{"compound": "anatase-type O2Zr", "method": "vdW-DF-cx", "volume per atom [Å³/atom]": 14.3, "measured": "O2Zr (P21/c): volume 11.74 Å³/atom (diffraction)"}
{"compound": "ordered ScSb0.5P0.5", "space_group": "#123", "method": "DFT (PBEsol)", "volume per atom [Å³/atom]": 21.4}
{"compound": "RhAgCu2", "space_group": "P3m1", "method": "DFT (PBE)", "volume per atom [Å³/atom]": 14.1}
{"compound": "zinc-blende AlAs", "space_group": "F-43m", "system": "+1.5% biaxial strain in the (110) plane", "method": "DFT (PBE)", "volume per atom [Å³/atom]": 24.1, "measured": "unstrained AlAs (F-43m): volume 22.67 Å³/atom (diffraction)"}
{"compound": "MgO", "space_group": "Fm-3m", "system": "-1% biaxial strain in the (111) plane", "method": "PBE+D3(BJ)", "volume per atom [Å³/atom]": 9.2, "measured": "unstrained MgO (Fm-3m): volume 9.34 Å³/atom (296 K, diffraction)"}
{"compound": "O3Sr4Te", "space_group": "#221", "method": "DFT (PBEsol)", "volume per atom [Å³/atom]": 23.2}
{"compound": "breithauptite (NiSb)", "space_group": "#194", "system": "at 5 GPa", "method": "WC", "volume per atom [Å³/atom]": 16.4, "measured": "NiSb (P63/mmc) at ambient pressure: volume 17.22 Å³/atom (diffraction)"}
{"compound": "HfN3Zr2", "space_group": "#164", "method": "r2SCAN meta-GGA", "volume per atom [Å³/atom]": 11.9}
{"compound": "ordered Mg0.75Zn0.25O", "space_group": "#221", "system": "-3% biaxial strain in the (001) plane", "method": "DFT (PBE)", "volume per atom [Å³/atom]": 9.4}
{"compound": "AlHSiSr", "space_group": "#156", "method": "PET-OMat-S (machine-learned potential)", "volume per atom [Å³/atom]": 19.1}
{"compound": "C2SiTi", "space_group": "#160", "method": "DFT (PBEsol)", "volume per atom [Å³/atom]": 11.6}
{"compound": "Al2As2InSb", "space_group": "#119", "method": "DFT (PBE)", "volume per atom [Å³/atom]": 27.6}
{"compound": "YScAl2N4", "space_group": "P4mm", "method": "r2SCAN meta-GGA", "volume per atom [Å³/atom]": 11.1}
{"compound": "As2K4Zn", "space_group": "#166", "system": "at 1 GPa", "method": "r2SCAN meta-GGA", "volume per atom [Å³/atom]": 34.5, "measured": "As2K4Zn (R-3m) at ambient pressure: volume 36.67 Å³/atom (293 K, diffraction)"}
{"compound": "vacancy-ordered double perovskite Cl6Cs2Sn", "space_group": "#225", "system": "-0.5% biaxial strain in the (001) plane", "method": "r2SCAN meta-GGA", "volume per atom [Å³/atom]": 31.6, "measured": "unstrained Cl6Cs2Sn (Fm-3m): volume 30.77 Å³/atom (diffraction)"}
{"compound": "CuIr", "space_group": "#187", "method": "DFT (PBE)", "volume per atom [Å³/atom]": 13.5}
{"compound": "YLu3Ni4Sb4", "space_group": "P-43m", "method": "DFT-LDA", "volume per atom [Å³/atom]": 19.2}
{"compound": "AlNb", "space_group": "#141", "method": "PET-OMAD-S (machine-learned potential)", "volume per atom [Å³/atom]": 16.5}
{"compound": "body-centered cubic Nb", "system": "at 3 GPa", "method": "DFT (PBE)", "volume per atom [Å³/atom]": 17.8, "measured": "Nb (Im-3m) at ambient pressure: volume 17.98 Å³/atom (diffraction)"}
{"compound": "alpha-Hf", "method": "DFT (PBEsol)", "volume per atom [Å³/atom]": 21.5, "measured": "volume 22.38 Å³/atom (diffraction)"}
{"compound": "C2PSc2", "space_group": "#139", "method": "PET-OMAD-S (machine-learned potential)", "volume per atom [Å³/atom]": 12.3}
{"compound": "PtSiZr", "space_group": "#216", "method": "vdW-DF-cx", "volume per atom [Å³/atom]": 18.9, "measured": "PtSiZr (Pnma): volume 16.17 Å³/atom (295 K, diffraction)"}
{"compound": "rock-salt BaS", "space_group": "Fm-3m", "method": "rSCAN", "volume per atom [Å³/atom]": 33.3, "measured": "volume 32.58 Å³/atom (diffraction)"}
{"compound": "rock-salt SnAs", "space_group": "Fm-3m", "system": "at 1.5 GPa", "method": "r2SCAN meta-GGA", "volume per atom [Å³/atom]": 23.3}
{"compound": "hexagonal Li3P", "space_group": "#194", "method": "PBE+D3", "volume per atom [Å³/atom]": 13.9, "measured": "volume 14.63 Å³/atom (167 K, diffraction)"}
{"compound": "SnSi3", "space_group": "P-4m2", "system": "-0.75% biaxial strain in the (001) plane", "method": "PET-OMat-S (machine-learned potential)", "volume per atom [Å³/atom]": 23.6}
{"compound": "vacancy-ordered double perovskite Cs2PbCl6", "space_group": "Fm-3m", "method": "DFT (PBEsol)", "volume per atom [Å³/atom]": 31.4, "measured": "volume 31.57 Å³/atom (diffraction)"}
{"compound": "GaGeHSr", "space_group": "#156", "system": "+1% biaxial strain in the (0001) plane", "method": "WC", "volume per atom [Å³/atom]": 19.0}
{"compound": "As2O6Sr", "space_group": "#162", "method": "DFT (PBE)", "volume per atom [Å³/atom]": 13.1}
{"compound": "Al2CoRu", "space_group": "#123", "method": "DFT (PBEsol)", "volume per atom [Å³/atom]": 12.3}
{"compound": "cristobalite-type BO4P", "system": "+0.5% biaxial strain in the (110) plane", "method": "r2SCAN meta-GGA", "volume per atom [Å³/atom]": 10.6, "measured": "unstrained BO4P (I-4): volume 10.38 Å³/atom (diffraction)"}
{"compound": "RePt", "space_group": "Pmma", "method": "PET-OMAD-S (machine-learned potential)", "volume per atom [Å³/atom]": 14.6}